First-principles data

Compound & Space group & Method & Compression modulus [GPa] & experimental value \\
\hline
K3Ca2BiO6 & C2/m & r²SCAN & 75 & - \\
manganese dinitrate & Pa-3 & r²SCAN+U & 34 & - \\
CrHf4N5 & R-3m & r²SCAN & 272 & - \\
xenotime YPO4 & I41/amd & r²SCAN & 149 & bulk modulus 149 GPa (zircon, 300 K, synchrotron powder XRD) \\
Li2ZnW2O8 & P-1 & r²SCAN+U & 116 & - \\
Ho2NiMnO6 & P21/c & r²SCAN+U & 200 & - \\
Ca5LaPd6 & Cmmm & r²SCAN & 61 & - \\
CdBeS2 & I-42d & r²SCAN+rVV10 & 79 & - \\
Mg3Hf2In3 & P4/mmm & r²SCAN & 67 & - \\
Mo6Ni7 & R-3m & r²SCAN & 260 & - \\
Ca6Sn2O & Fm-3m & r²SCAN+rVV10 & 45 & - \\
RaPt5Si12 & C2/m & r²SCAN & 142 & - \\